DFT results

With DFT-PBEsol, we obtain for the Fe-Pt-Ni compound Fe6PtNi [P4/mmm] (+1% biaxial strain in the (001) plane) a V/N of 11.8 Å³/atom.

With DFT (r2SCAN), we obtain for the manganese selenide MnSe [Fm-3m] (at 3 GPa) a V/N of 19.7 Å³/atom. In the lab, MnSe (P63mc) at ambient pressure shows a volume of 24.70 Å³/atom (diffraction).